First-principles data

KAg3CdC6N6 in P312, +1% biaxial strain in the (0001) plane / PBEsol / average volume per atom 19.7 Å³ per atom
face-centered cubic Ar / HSE06+D3 / D<sub>calc</sub> 1.560 g/cm3 / mean nearest-neighbour (NN) spacing 3.918 angstrom / a-axis lattice constant 5.541 angstrom / minimum Ar–neighbor distance d<sub>min</sub> 3.918 angstrom [lab value: density 1.622 g/cm³ (solid, solid at melting point), a = 5.31 Å (fcc)]
MgIr2CoC in P4/mmm / PBEsol / lowest optical phonon frequency at Γ (imaginary shown as negative) 103.0 1/cm
Ti<sub>3</sub>SnN in Cmcm / r2SCAN / average volume per atom 14.9 Å³ per atom
BiSH in P3m1 / r2SCAN+D3(BJ) / average volume per atom 18.1 Å³ per atom
Ti3GaC in Pm-3m, +3% biaxial strain in the (001) plane / HSEsol+SOC / average volume per atom 14.4 Å³ per atom
YFeO<sub>3</sub> in R-3c / r2SCAN / near-Fermi-level density of states (DOS, window half-width ≈ 0.2 eV) 0.134 states/eV per atom / DOS spin polarization near E<sub>F</sub> -12.05 % / largest on-site spin moment 4.148 μ_B
Ca<sub>2</sub>PdAu<sub>3</sub>In<sub>2</sub> in P3m1, -1% biaxial strain in the (0001) plane / HSE06 / calculated bandgap energy 0.00 eV
C15b MgYNi<sub>4</sub>, +2% uniaxial strain along [110] / r2SCAN / average volume per atom 14.0 Å³ per atom
Ba<sub>2</sub>MnCrO<sub>6</sub> in Fm-3m, at 10 GPa / PBEsol / near-Fermi-level density of states (DOS, window half-width ≈ 0.2 eV) 0.764 states/eV per atom / DOS spin polarization near E<sub>F</sub> 73.40 % / largest on-site spin moment 2.522 μ_B
full-Heusler Co<sub>2</sub>FeAl, +0.8% biaxial strain in the (110) plane / HSE06 / near-Fermi-level density of states (DOS, window half-width ≈ 0.2 eV) 0.226 states/eV per atom / DOS spin polarization near E<sub>F</sub> 21.82 % / largest on-site spin moment 3.161 μ_B [lab value: CoFe0.5Al0.5 (Pm-3m): ordered moment 2.68 μB (film, 10 nm, for Fe, 300 K, XMCD sum rules)]
Ge<sub>4</sub>SSe<sub>3</sub> in Pm, +1% uniaxial strain along [010] / LDA (remark: doubtful: it relaxed to a cell whose proportions differ from the given one's by over 8%) / average volume per atom 21.6 Å³ per atom
orthorhombic CsPbBr<sub>3</sub>, -2.4% uniaxial strain along [010], other dimensions held / MACE-MPA-0 (machine-learned potential) / strain energy per atom 1.868 meV/atom / σ<sub>uniaxial</sub> (tensile > 0) -0.616 GPa
RbSbH<sub>6</sub> in Pmmm, at 2.5 GPa / optB88-vdW / near-Fermi-level density of states (DOS, window half-width ≈ 0.2 eV) 0.110 states/eV per atom
Ba<sub>2</sub>CuAs<sub>2</sub> in Cmc2<sub>1</sub> / PET-OMat-S (machine-learned potential) (remark: without LO-TO splitting) / highest phonon wavenumber at q = 0 (without LO–TO splitting) 207 1/cm
B1 MgS / PET-OMAD-S (machine-learned potential) / total energy with respect to the P3m1 structure -76.80 meV/atom